Calculated properties

RuIr₂Si₂ (P-3m1, #164), (11-20) surface, slab thickness = 11.9 Å
functional: OFR2
remark: doubtful: it includes the strain energy of another functional's geometry
surface energy: 2.3 J/m2

CaScPt2Ga2 (P-3m1), Hf substituting for Sc, 1 in 6
functional: r²SCAN+SOC
density of states within about 0.4 eV of the Fermi level: 0.515 states/eV per atom

BaMgAuZn (R3m, #160), (11-20) surface, slab thickness = 7.0 Å
functional: r2SCAN
computed band gap: 0.0 eV

Co₄Pt₃ (I4/mmm, #139), (1 0 0) surface, slab thickness = 5.3 Å
functional: r2SCAN
remark: doubtful: the cells may differ in a second way, such as a distortion that only some of them made, so their differences needn't come from the stated change
distance between the film's outermost nuclei: 4.360 Å

AgAlS₂ (Pna2₁, #33), (0 1 0) surface, slab thickness = 15.7 Å
functional: HISS
computed smallest direct gap: 3.758 eV
expt.: bulk AgAlS2 (I-42d): band gap 3.13 eV (single crystal, room-temperature gap)

Pd₆BBi₂ (Fm-3m, #225)
functional: PBEsol
energy of formation: -0.3 eV/atom

Ta₃Ni₄ (I4/mmm, #139), (1 0 0) surface, slab thickness = 7.8 Å
functional: PBEsol
computed band gap: 0.0 eV

cubic perovskite BaMoO₃ (Pm-3m, #221), Na incorporated on the Ba sublattice, dopant: Na, 12.5%
functional: rev-vdW-DF2
density of states within about 0.4 eV of the Fermi level: 0.362 states/eV per atom

CaHgBr₂ (R-3m, #166), (11-20) surface, slab thickness = 6.2 Å
functional: HSE06
computed smallest direct gap: 4.100 eV

CsBeF₃ (P2₁2₁2₁, #19), (1 0 0) surface, slab thickness = 9.6 Å
functional: r²SCAN-L
ionization energy: 6.8 eV

SrNi2Ge (P63/mmc), neutral Ni-on-Ge antisite, 32-atom cell, from the pure elements
functional: r²SCAN+rVV10
defect formation energy: 1.8 eV

Co₂Al₃ (R-3m, #166)
functional: EAM (force field)
remark: doubtful: it relaxed to a cell whose proportions differ from the given one's by over 8%
shear modulus (Hill average): 43.46 GPa
Young's modulus (Hill average): 112.6 GPa
elastic constant C11: 155.1 GPa
elastic constant C12: 63.33 GPa
elastic constant C13: 55.21 GPa
elastic constant C33: 170.8 GPa